Computed values

Crystal  Space group  System  Method  Remark  Result  experiment
hexagonal Y-Ga compound YGa₂  P6/mmm  -  DFT-PBEsol  doubtful  lattice constant a 4.161 Å  a = 4.211, c = 4.112 Å (diffraction)
tetragonal GaAl₂BN₄  I4̄2m  -  DFT-PBEsol  -  hole mass (harmonic mean over directions) 0.599 m_e  -
Zr2NbCN2  P-3m1  -  SevenNet-0 (machine-learned potential)  -  volume 12 Å³/atom  -
rhombohedral magnesium cadmium selenide MgCdSe₂  R3m  on the lattice of MgZnSe2  DFT-PBE  -  lowest optical phonon at the zone centre (negative if imaginary) 24.98 cm⁻¹  -
AlB2N2P  I-4m2  -1.2% uniaxial strain along [100]  DFT-r2SCAN  -  calculated smallest direct gap 1.377 eV  -
cubic platinum antimonide Pt₇Sb  Fm3̄m  -  DFT-r2SCAN  doubtful  electron-phonon coupling constant λ 0.697  -
zincblende GaP  F4̄3m  -  DFT-PBEsol  -  hole mass (harmonic mean over directions) 0.206 m_e; shear modulus (Hill average) 52.70 GPa; Young's modulus (Hill average) 130.9 GPa; elastic constant C11 134.1 GPa; elastic constant C12 59.89 GPa  hole mass 0.5 m_e (298 K), shear modulus 56.5 GPa, Young's modulus 139 GPa (polycrystal, 298 K), C11 142 GPa (293 K), C12 62.1 GPa (298 K)
CuAu-ordered GaAlAs₂  -  -1.2% biaxial strain in the (110) plane  PET-MAD-S 1.6 (machine-learned potential)  -  energy relative to the unstrained cell 2.267 meV/atom; mean in-plane stress, positive in tension -1.319 GPa  -
B1 CdSe  -  -  PET-MAD-S 1.6 (machine-learned potential)  -  energy of formation -0.7 eV/atom  CdSe (α, P63mc): formation enthalpy -146.2 kJ/mol (298.15 K, vapour pressure)
ScCu2Al  Fm-3m  on the lattice of ScCu2Ga  DFT-PBEsol  -  calculated band gap 0.0 eV  -
cubic Nb  Im3̄m  at 6 GPa  PET-OMAD-S (machine-learned potential)  -  shear modulus (Hill average) 25.33 GPa; Young's modulus (Hill average) 72.35 GPa; elastic constant C11 222.9 GPa; elastic constant C12 141.1 GPa; elastic constant C44 18.19 GPa; Poisson's ratio (Hill average) 0.428  Nb (Im-3m) at ambient pressure: shear modulus 38 GPa (annealed), C12 129.2 GPa (single crystal, 77 K, ultrasonic pulse-echo); Nb (bcc, Im-3m) at ambient pressure: Young's modulus 103 GPa (298 K), C11 247.4 GPa (single crystal, ultrasonic), C44 28.7 GPa (298 K), Poisson's ratio 0.399
NiCu3  Pm-3m  -  DFT-r2SCAN  -  density of states within about 0.2 eV of the Fermi level 0.510 states/eV per atom  -
rock-salt CsF  Fm-3m  at 3 GPa  DFT-PBE  doubtful  mean electron mass 0.40 m_e  -
rock-salt ScS  Fm-3m  at 4 GPa  DFT-r2SCAN  -  density of states within about 0.2 eV of the Fermi level 0.489 states/eV per atom; mean Fermi velocity 7.806 10⁵ m/s; Drude plasma energy (mean over directions) 6.887 eV; resistivity times mean free path, ρλ (mean over directions) 8.517 10⁻¹⁶ Ω m²  -
B2PSb  P-4m2  -  DFT-PBEsol  -  hole mass (harmonic mean over directions) 0.238 m_e  -
hexagonal tantalum tungsten nitride TaWN₂  P6̄m2  -  PET-OMat-S (machine-learned potential)  -  energy of formation -0.7 eV/atom  -
fcc Pb  -  -  DFT-PBEsol  doubtful  mean Grüneisen parameter at 300 K 2.348  Grüneisen parameter 2.73 (298 K, from thermal expansion data)
AgAl3  R-3m  on the lattice of NiAl3  DFT-PBEsol  doubtful  mean Fermi velocity 9.352 10⁵ m/s  -
trigonal Ca-Bi compound Ca₃Bi₂  P3̄m1  -  DFT-PBEsol  -  shear modulus (Hill average) 14.41 GPa; Young's modulus (Hill average) 37.70 GPa; elastic constant C11 58.48 GPa; elastic constant C12 26.71 GPa; elastic constant C13 27.41 GPa  -
L12 AgPt₃  Pm3̄m  -  PET-OMAD-S (machine-learned potential)  -  volume 15 Å³/atom  volume 14.83 Å³/atom (diffraction)
β-brass (CuZn)  Pm-3m  -  DFT-PBEsol  -  volume 12 Å³/atom  volume 12.77 Å³/atom (diffraction)
sphalerite-type CdTe  -  -1.5% biaxial strain in the (001) plane  DFT-PBE  -  volume 36 Å³/atom  unstrained CdTe (F-43m): volume 34.01 Å³/atom (diffraction)
tetragonal HfTiCN  P4/mmm  on the lattice of HfZrCN  DFT-r2SCAN  -  calculated band gap 0.0 eV  -
orthorhombic strontium chloride SrCl₂  Pnnm  -  DFT-PBE  -  volume 34 Å³/atom  SrCl2 (Fm-3m): volume 28.30 Å³/atom (diffraction)